Task: estimate the LAK result for MgPb3S3Se (R3m, no. 160).
Answer: calculated widest gap near the Fermi level 0.926 eV and calculated gap between filled and empty levels 0.926 eV

Q: What does HSEsol give for Ba2N2F(010) surface (C2/c, no. 15) (8.2 Å thick film)?
A: The calculated band gap is 0.68 eV.

Q: What does vdW-DF2 give for Cu substituting for Cd (site 1 of 6) in Cd8S5SeTe2 (Pmm2) (1 in 16) (remark: doubtful: it includes the strain energy of another functional's geometry)?
A: The substitution energy is 1.02 eV.

Task: estimate the DFT (PBEsol) result for Na substituting for Hf in HfNi2Si2 (I4/mmm) (1 in 5).
Answer: substitution energy 2.83 eV

Task: estimate the SCAN result for a Bi dopant on a Sn site (site 2 of 2) in CaLaRu2Sn2 (P4mm, no. 99) (1/8 substitution).
Answer: density of states within about 0.4 eV of the Fermi level 0.547 states/eV per atom

Task: estimate the DFT-LDA result for YSeF (P63/mmc, no. 194).
Answer: calculated widest gap near the Fermi level 1.672 eV and calculated gap between filled and empty levels 1.672 eV

Task: estimate the HSE03 result for ordered Pb2SnSTe1.5Se0.5 (Cm, no. 8) (remark: doubtful: it includes the strain energy of another functional's geometry).
Answer: energy of mixing from Pb2SnSTe2 and Pb2SnSSe2 in the P3m1 structure 6.679 meV/atom

Q: What does mBEEF give for a nanosheet of CaBi2O4 (R-3m, no. 166) (1L nanosheet) (remark: doubtful: it includes the strain energy of another functional's geometry)?
A: The energy of formation is -1.82 eV per atom.

Task: estimate the DFT (r2SCAN) result for a sheet of 4H-AgI (P63mc) (3 layers).
Answer: calculated smallest direct gap 2.182 eV
Measurements on bulk AgI (wurtzite, P63mc) find a band gap of 2.8 eV (300 K).

Task: estimate the HISS result for Cs2MnBr6(110) surface (Fm-3m, no. 225) (11.2 Å thick film).
Answer: largest spin moment on one atom 3.775 μB

Task: estimate the PET-OMat-S (machine-learned potential) result for Hf3ZrN4 (C2/c).
Answer: volume 11.8 Å³ per atom

Task: estimate the LAK result for a Sn dopant on a Pb site (next to 2 S and 4 Se) in ordered PbS0.5Se0.5 (Cmmm, no. 65) (12.5% Sn doping).
Answer: calculated widest gap near the Fermi level 0.574 eV and calculated gap between filled and empty levels 0.574 eV
In the lab, undoped PbS0.5Se0.5 (alloy, Fm-3m) shows a band gap of 0.33 eV (300 K).